First-principles data

PBEsol gives HfS2 in Fm-3m a volume of 19 Å³ per atom.
r2SCAN gives GeBiSbTe4 in I-4m2 (at 2 GPa) a volume of 31 Å³ per atom.
PET-OMat-S (machine-learned potential) gives MnS in P63/mmc (remark: not the ground state; doubtful: it relaxed to a cell whose proportions differ from the given one's by over 8%) a volume of 15 Å³ per atom. In experiments on MnS (F-43m), the volume is 21.95 Å³/atom (diffraction).
GFN1-xTB (tight binding) gives TaMo3Se8 in P-6m2, no. 187 a volume of 20 Å³ per atom.
PET-OMat-S (machine-learned potential) predicts that Pb3Cd3S2Se4 in P4mm, no. 99 has a volume of 26 Å³ per atom.
PBEsol gives CuInF4 in R-3m a volume of 12 Å³ per atom.
PBEsol gives Pb2HfNbO6 in P4/mmm, no. 123 (+2.4% biaxial strain in the (110) plane) a volume of 14 Å³ per atom.
SCAN gives B2 HfRu in Pm-3m a volume of 16 Å³ per atom. Measurements on it find a volume of 16.90 Å³/atom (diffraction).
LDA+U predicts that Pb2ScVO6 in Amm2, no. 38 has a volume of 13 Å³ per atom.
PBEsol predicts that CoNiGeSi in P21 has a volume of 12 Å³ per atom.
PBEsol predicts that CaSn3Se2S2 in P4/mmm, no. 123 (+1% biaxial strain in the (001) plane) has a volume of 25 Å³ per atom.
PBE+D3(BJ) gives W2SeTe3 in P3m1 (at 4 GPa) a volume of 22 Å³ per atom.